Calculated properties

[PET-OMat-S (machine-learned potential)] C3Hf2Ti (Immm, orthorhombic): volume = 11.8 Å3/atom
[MACE-MPA-0+D3(BJ) (machine-learned potential)] ThSe3 (P21/m) (remark: doubtful): volume = 28.4 Å3/atom
[DFT-PBE] Bi2CoHf6 (P-62m, hexagonal): volume = 21.5 Å3/atom
[DFT-PBEsol] Br2Cl4Cs2Ti (Imm2, orthorhombic): volume = 30.8 Å3/atom
[DFT-PBEsol] CdHgS2 (P3m1, trigonal): volume = 25.2 Å3/atom
[MACE-MPA-0 (machine-learned potential)] MgPtScSi (P63mc, hexagonal): volume = 17.5 Å3/atom
[MACE-MPA-0 (machine-learned potential)] PdIn2 (I4/mmm): volume = 20.5 Å3/atom
[MACE-MPA-0 (machine-learned potential)] Al2Ru (I4/mmm, tetragonal): volume = 13.8 Å3/atom
[PET-MAD-S 1.6 (machine-learned potential)] D019 Ti3Sn (P63/mmc): volume = 18.0 Å3/atom
[DFT-PBEsol] Ni3S2 (R32): volume = 12.8 Å3/atom; vs experiment: volume = 13.60 Å³/atom (diffraction)
[PET-OMat-S (machine-learned potential)] titanium monosilicide (TiSi) (Cmmm, orthorhombic): volume = 14.6 Å3/atom
[PBE+D3(BJ)] SSeZr (P3m1, trigonal): volume = 22.9 Å3/atom